Calculated properties

L10 PtNi; HSE; near-Fermi-level density of states (DOS, window half-width ≈ 0.4 eV) 0.340 states/eV per atom; spin polarisation of the electronic states near the Fermi level -38.70 %; maximum local spin moment 1.223 Bohr magnetons; vs experimental value: Ni0.5Pt0.5 (alloy, Fm-3m): ordered moment = 0.28 μB (for Ni, magnetic diffuse neutron scattering)
Fe2ZnAl (I4/mmm, No. 139), ferromagnetic order; GGA-PBEsol; net magnetization 1.0 μB per atom
A15 Nb3Sb, -2% uniaxial strain parallel to [001]; PET-OMat-S (machine-learned potential); E(ε) − E(0) 3.986 meV/atom; applied uniaxial stress (σ > 0 for tension) -3.763 GPa
AuSbO2 (R-3m, No. 166); MACE-MPA-0 (machine-learned potential); E_f -0.7 eV atom⁻¹
YIn3AlN5 (Imm2), on the lattice of ScIn3AlN5; HSE; calculated smallest direct gap 1.593 eV; orientationally averaged effective hole mass (harmonic average) 0.644 m₀; G_VRH 46.80 GPa; VRH Young's modulus 129.2 GPa; Poisson's ratio (Voigt–Reuss–Hill average) 0.380; polycrystalline P-wave velocity 6.218 km s⁻¹
CO2 (Fm-3m, No. 225); r²SCAN (remark: doubtful: it includes the strain energy of another functional's geometry); E_f 2.5 eV atom⁻¹
Cs2MnBr4 (I4/mmm, No. 139); r²SCAN (remark: not the ground state; doubtful); electron effective mass 1.25 m₀
Ti2PdNi3Al2 (P3m1, No. 156), under uniaxial strain of +2% in the [1-100] direction, other dimensions fixed; r²SCAN; average distance from each atom to its closest neighbor 2.450 Å; min. Pd–1NN distance 2.505 Å; longest center-to-vertex distance in the Pd coordination polyhedron 2.781 Å
C12H10CuN12 (P-1, No. 2); PBEsol+DMFT; max. long-lived d moment (PM state) 0.714 Bohr magnetons; largest instantaneous d-electron local moment 0.873 Bohr magnetons
Sc3As2Se (P63/mmc, No. 194); LAK; calculated bandgap energy 0.0 eV
CsLaSTe (R3m, No. 160); r²SCAN; calculated bandgap energy 2.0 eV
FeNi4PdSb (P4/mmm), on the lattice of FePt4PdSb; r²SCAN (remark: doubtful); near-Fermi-level density of states (DOS, window half-width ≈ 0.4 eV) 0.706 states/eV per atom; maximum local spin moment 3.435 Bohr magnetons
AgAlSe2 (Pna21, No. 33); DD-RSH-CAM; calculated bandgap energy 3.0 eV; vs experimental value: AgAlSe2 (I-42d): band gap = 2.5 eV
PuFe3B2 (P6/mmm, No. 191); GGA-PBEsol (remark: doubtful); net magnetization 0.5 μB per atom
PbGe2Si5 (Pmm2); r²SCAN; longest center-to-vertex distance in the Ge coordination polyhedron 2.425 Å
SrO (P63/mmc, No. 194); r2SCAN+SOC; electron effective mass 0.72 m₀; vs experimental value: SrO (Fm-3m): electron mass = 0.77 m_e (polaron, Hall mobility)
PbBiSe2F (P4/nmm, No. 129), in the BaBiSe2F lattice; SCAN+rVV10; photon energy at which the absorption coefficient reaches 10 μm⁻¹ 1.069 eV; optical reflectance for 589 nm light 50.65 %; 589 nm refractive index 2.794; optical constant k at λ = 589 nm 2.873; 193 nm refractive index 1.020; optical constant k at λ = 193 nm 1.708
ilmenite-type CuVO3 (R-3), +4.5% uniaxial strain along [0001]; HSE; calculated smallest direct gap 1.564 eV
Fe4Ir (I4/m, No. 87); PBEsol+DMFT; max. long-lived d moment (PM state) 1.975 Bohr magnetons; largest instantaneous d-electron local moment 2.445 Bohr magnetons
α-KrF2 (I4/mmm), at 1.5 GPa; vdW-DF2 (remark: doubtful); orientationally averaged effective hole mass (harmonic average) 3.011 m₀
Hf3SnC4 (Pm, No. 6); PET-OMat-S (machine-learned potential); average volume per atom 14 Å^3/atom
Ni3HgAl2 (P4/mmm, No. 123); PET-OMat-S (machine-learned potential); E_f -0.4 eV atom⁻¹
C20H20S2 (P-1, No. 2), 2 GPa; r2SCAN+D3(BJ) (remark: without LO-TO splitting); highest Γ-point phonon frequency 3223 cm-1
β-Nb2C; MS2; calculated bandgap energy 0.0 eV; vs experimental value: NbC0.5 (alloy, orthorhombic): band gap = 0 eV (a metal, no gap)
Zn2GaMg (Pmma, No. 51), +1% uniaxial strain parallel to [001]; r²SCAN; calculated bandgap energy 0.0 eV
PtZn (Pmmn, No. 59); SevenNet-l3i5 (machine-learned potential); average volume per atom 15 Å^3/atom; vs experimental value: PtZn (P4/mmm): volume = 14.40 Å³/atom (diffraction)
MnFe2Pt2Pd (P4/mmm, No. 123); AM05; calculated bandgap energy 0.0 eV
NiPdSi2 (Pmc21, No. 26); MACE-MPA-0 (machine-learned potential); E_f -0.5 eV atom⁻¹
CuAlSe2 (Pmn21, No. 31); AM05; calculated bandgap energy 0.0 eV; vs experimental value: CuAlSe2 (chalcopyrite, I-42d): band gap = 2.67 eV (298 K)
Sc3FeIn (Pm-3m, No. 221); r²SCAN; bulk modulus B 70 GPa
Sc2AlSi2 (Immm, No. 71); r²SCAN; bulk modulus B 106 GPa
PtLi8 (I4/mmm), -2.4% biaxial strain in the (001) plane; GGA-PBEsol; average volume per atom 16 Å^3/atom